We ran LDA on trigonal Pb3SSeTe(11-20) surface in No. 156 (4.3 Å thin film) and found that its E_vac − E_VBM is 4.98 eV.
We ran PBE+D3(BJ) on a sheet of BiScSe2Te in R3m (2 layers) (remark: doubtful) and found that its E_vac − E_VBM is 5.66 eV.
We ran HSE06+D3(BJ) on an ultrathin sheet of rhombohedral Sb2Te3 in No. 166 (1 monolayer) and found that its E_vac − E_VBM is 5.10 eV.
We ran RPBE+D3(BJ) on a (110)-oriented film of InAs (thickness ~9 Å, P replacing the outermost As atoms) and found that its E_vac − E_VBM is 5.16 eV.
When orthorhombic InAl2P3(010) surface in No. 44 (17.8 Å thin film) is calculated with PBE, the E_vac − E_VBM is 5.50 eV.
We ran PBE on a (110) film of CdTe (about 9 Å thick, with Se for the outermost Te) and found that its E_vac − E_VBM is 5.49 eV.
When an ultrathin sheet of HfPtSe4 is calculated with LDA, the E_vac − E_VBM is 5.37 eV.
When an ultrathin sheet of monoclinic Sn2PtS3Se3 in No. 8 (2-layer) is calculated with LDA (remark: doubtful), the E_vac − E_VBM is 5.87 eV.
We ran r2SCAN on orthorhombic MgZn2O3(010) surface in No. 44 (19.4 Å thin film) and found that its E_vac − E_VBM is 6.30 eV.
We ran PBE on wurtzite GaSb(11-20) surface (6.6 Å thin film) and found that its E_vac − E_VBM is 4.94 eV. As measured, GaSb (F-43m) has an ionisation energy of 4.91 eV.
When an ultrathin sheet of α-TeI (2-layer) is calculated with PBE+D3(BJ), the E_vac − E_VBM is 5.38 eV.
We ran LDA on the (001) facet of galena (PbS) (8.9 Å thin film) and found that its E_vac − E_VBM is 4.67 eV. In the lab, PbS (Fm-3m) shows an ionisation energy of 5 eV (photoemission threshold).
We ran r2SCAN on hexagonal BaAgAs(11-20) surface in No. 194 (4.6 Å thin film) and found that its E_vac − E_VBM is 3.45 eV.
When cubic AlN(110) surface in No. 216 (9.3 Å thin film) is calculated with PBEsol, the E_vac − E_VBM is 5.73 eV. When AlN (P63mc) is measured, the ionisation energy is 9.5 eV (air-exposed epitaxial film, unchanged after sputter and anneal, synchrotron ARUPS).
When the (11-20) surface of AlBAsSb in R3m (3.9 Å film) is calculated with WC, the E_vac − E_VBM is 5.11 eV.
We ran PW91 on trigonal Pb2CdS2Se(10-10) surface in No. 164 (14.2 Å thin film) and found that its E_vac − E_VBM is 4.83 eV.
When an ultrathin sheet of orthorhombic SnS in No. 62 (5-layer) is calculated with HSE06@PBE, the E_vac − E_VBM is 4.68 eV. Experimentally, SnS (Pnma) has an ionisation energy of 4.71 eV (single crystal, 300 K, XPS).
We ran PBE+D3(BJ) on an ultrathin sheet of trigonal PtSSe in No. 164 (1 monolayer) (remark: doubtful) and found that its E_vac − E_VBM is 6.32 eV.
When monoclinic GaNbO4(110) surface in No. 12 (3.6 Å thin film) is calculated with r2SCAN, the E_vac − E_VBM is 7.84 eV.
We ran LDA on a sheet of SnGeSeTe in Pm (2 layers) (remark: doubtful) and found that its E_vac − E_VBM is 4.81 eV.
We ran r2SCAN on half-Heusler NbFeSb(110) surface (4.2 Å thin film) and found that its E_vac − E_VBM is 4.15 eV.
We ran LDA on vacancy-ordered double perovskite Rb2TeCl6(111) surface (6.1 Å thin film) and found that its E_vac − E_VBM is 6.35 eV.
We ran PBE on rhombohedral GeTe(11-20) surface (12.5 Å thin film) and found that its E_vac − E_VBM is 4.62 eV.
We ran PBE+rVV10L on an ultrathin sheet of 3R-MoS2 in No. 160 (1 monolayer) and found that its E_vac − E_VBM is 5.95 eV. Measurements on MoS2 (2H monolayer, P63/mmc) find an ionisation energy of 6.02 eV (monolayer, UPS).
When trigonal Mg2Zn2S3Se(11-20) surface in No. 156 (5.9 Å thin film) is calculated with PBE0@PBE, the E_vac − E_VBM is 7.10 eV.
We ran PBEsol on orthorhombic IrSbTe(100) surface in No. 29 (12.8 Å thin film) and found that its E_vac − E_VBM is 4.83 eV.
When an ultrathin sheet of 1T-PtSe2 in No. 164 (2-layer) is calculated with r2SCAN+SOC, the E_vac − E_VBM is 5.02 eV.
We ran HSE06 on marcasite-type OsP2(010) surface (11.8 Å thin film) and found that its E_vac − E_VBM is 5.92 eV.
We ran HSE06 on the (10-10) surface of HgZnSe2 in P63mc (7.2 Å film) and found that its E_vac − E_VBM is 5.82 eV.
We ran r2SCAN on orthorhombic Mg3Zn2O5(010) surface in No. 71 (4.3 Å thin film) and found that its E_vac − E_VBM is 5.31 eV.
We ran MS2 on an ultrathin sheet of ScTeCl (biaxial strain ε∥ = +1%) (remark: doubtful) and found that its E_vac − E_VBM is 4.71 eV.
When an ultrathin sheet of In5GaTe2Se4 is calculated with LDA (remark: doubtful), the E_vac − E_VBM is 5.77 eV.